First-principles data

Formula, Symmetry, measured, Method, Remark, Result
cubic Laves phase ZrIr₂, -, -, PBE, -, magnetization M 0.00 μ_B/atom
FeO, C2/c, FeO (Fm-3m): formation enthalpy = -272 kJ/mol, B3LYP, -, ΔEf -1.53 eV/atom
Fr2AgAsBr6, P4mm, -, HSE06, -, theoretical band gap Eg 0.71 eV
Hf₂Re, P6₃/mmc, -, PBE, -, average volume per atom 19.4 Å³/atom
ErB₃O₆, P2₁, -, PBE, 4f moments left out, magnetization M 0.00 μ_B/atom
LiCuFe₂Te₂Se₂, P222₁, -, PBEsol, -, largest atom-resolved magnetic moment 2.88 μB; magnetic polarization J 0.00 T; abs((N_↑ − N_↓)/(N_↑ + N_↓)) at EF 0.0 %; energy by which FM order is favored over the best competing order -345 meV per magnetic atom
La₂Si₂O₇, C2/m, "La2Si2O7 (monoclinic, P21/c): density = 4.85 g/cm³", r2SCAN, -, density 4.58 g/cc; ΔE vs. competing phases 62 meV per atom; atomization energy per atom 6.80 eV/atom
Heusler Ni₂TiSn, -, "formation enthalpy = -187 kJ/mol, or -0.485 eV/atom (298 K, direct reaction calorimetry)", the RPA on formation and cohesion (on PBEsol's orbitals), from hcp Ti and white Sn, energy of formation from the elements within the RPA -0.48 eV/atom
Ti₂RhIrBi₂, P4̄m2, -, r2SCAN+D4, -, ΔEf -0.58 eV/atom
KCoH3, P63/mmc, -, r2SCAN, -, ΔEf -0.23 eV/atom
Ca₂ZnGe, Pmn2₁, -, r2SCAN, -, density 3.58 g/cc; ΔE vs. competing phases 67 meV per atom; atomization energy per atom 2.91 eV/atom; density of states at the Fermi level 0.20 per eV per atom
Y₄RhGa₁₂, Im3̄m, -, r2SCAN, -, ΔEf -0.66 eV/atom
RuTeSe, Pmn2₁, -, r2SCAN+rVV10, -, average volume per atom 20.6 Å³/atom
ReF5, I4/m, -, r2SCAN, -, theoretical band gap Eg 1.24 eV
Pb₂CdI₆, P3̄m1, -, r2SCAN+rVV10, -, ΔEf -0.71 eV/atom
GdTaC2, R-3m, -, r2SCAN, the magnetic order is undecided, largest atom-resolved magnetic moment 6.92 μB; magnetic polarization J 0.00 T; abs((N_↑ − N_↓)/(N_↑ + N_↓)) at EF 0.0 %; energy by which FM order is favored over the best competing order -2 meV per magnetic atom